## CdSnN2 (I-42d, #122)
PET-OMat-S (machine-learned potential) results
formation energy: 0.18 eV/atom

## HfZrTi2Ta4Ge4 (Amm2), at 4 GPa
r2SCAN results
volume: 17.4 Å³/atom

## AuAgZn2 (Fm-3m)
LDA results
theoretical band gap: 0.00 eV

## Sr2CaInN (P4/mmm, #123)
PBEsol results
remark: without LO-TO splitting
highest zone-center phonon frequency: 268 cm-1

## Zr2RuGe (P21/m, #11)
r2SCAN results
density of states within about 0.2 eV of the Fermi level: 0.463 states/eV per atom

## Sr2TiRuO6 (Fm-3m, #225)
PBEsol+DMFT results
largest lasting moment of a d shell in the paramagnet: 1.524 μB
largest instantaneous moment of a d shell: 1.974 μB

## Cu2BiAlOSe3 (P1, #1)
r2SCAN+D3(BJ)-ATM results
formation energy: -0.70 eV/atom

## ordered Mg0.5Zn0.5Cl (C2/m, #12)
HSE03 results
theoretical band gap: 1.39 eV

## SbGa3P2As2 (P3m1, #156), under 4 GPa
PBEsol results
lowest optical phonon at the zone centre (negative if imaginary): -36.65 cm⁻¹

## corundum-type Ga2O3
PBEsol results
remark: without LO-TO splitting
highest zone-center phonon frequency: 671 cm-1
expt.: Ga2O3 (corundum, R-3c): highest zone-centre phonon = 686.7 cm⁻¹ (film, Raman scattering)

## YPt4Ag (F-43m, #216)
HSE06 results
theoretical band gap: 0.00 eV

## Au2Sc2SeS3 (Cm)
r2SCAN results
mean electron effective mass: 1.00 m_e

## NaMoCl6 (R-3, #148)
PET-OMat-S (machine-learned potential) results
formation energy: -1.26 eV/atom

## Sc2AgGa (Fm-3m, #225)
r2SCAN results
volume: 19.4 Å³/atom

## Sc3Te2Se (P-3m1), -4.5% uniaxial strain along [0001], other dimensions held
HSE06 results
density of states within about 0.2 eV of the Fermi level: 0.510 states/eV per atom
energy relative to the unstrained cell: 16.12 meV/atom
uniaxial stress, positive in tension: -5.129 GPa

## Bi2S2Se (R3m, #160)
rev-vdW-DF2 results
hole mass (harmonic mean over directions): 0.343 m_e
shear modulus (Hill average): 22.11 GPa
Young's modulus (Hill average): 54.89 GPa
elastic constant C11: 89.41 GPa
elastic constant C12: 24.96 GPa

## ordered Mg0.5Zn0.5S (P-4m2, #115)
PBEsol+D3(BJ) results
theoretical band gap: 2.51 eV

## β-MoGe2 (I4/mmm), +4.5% shear strain between [001] and [100]
PBEsol+DMFT results
largest lasting moment of a d shell in the paramagnet: 0.036 μB
largest instantaneous moment of a d shell: 1.713 μB
mass enhancement of the quasiparticles: 1.071

## SiC (Imm2, #44), -1.6% (100) biaxial strain
r2SCAN results
energy relative to the unstrained cell: 9.987 meV/atom
mean in-plane stress, positive in tension: -9.375 GPa

## L12 Al3Y (Pm-3m)
r2SCAN results
lowest optical phonon at the zone centre (negative if imaginary): 178.6 cm⁻¹
electron-phonon coupling constant λ: 0.252
electrons' mean free path at 300 K: 18.55 nm

## AgAlO2 (Pna21), -3.6% biaxial strain in the (001) plane, other dimensions held
r2SCAN results
mean distance to the nearest neighbour: 1.870 Å
shortest distance from O to its first shell of neighbours: 1.731 Å
longest distance from O to its first shell of neighbours: 1.738 Å

## Nb5In (P4/mmm, #123), +2.4% (001) biaxial strain
HSE06 results
theoretical band gap: 0.00 eV

## HfW2O8 (P-3m1)
N12 results
remark: doubtful: it includes the strain energy of another functional's geometry
formation energy: -2.47 eV/atom

## InAuI2 (C2/m, #12)
r2SCAN results
mean distance from the In site to its 2 nearest neighbours: 2.941 Å